Benchmark for KBa4Sb3O (I4/mcm)

### Lattice constant c
| source | value | notes |
|---|---|---|
| DFT-PBE | 16.76 Å | calculated |
| DFT-r2SCAN | 16.68 Å | calculated |
| measured | 16.594 Å | - |

### Lattice constant a
| source | value | notes |
|---|---|---|
| DFT-PBE | 8.933 Å | calculated |
| DFT-r2SCAN | 8.905 Å | calculated |
| measured | 8.824 Å | - |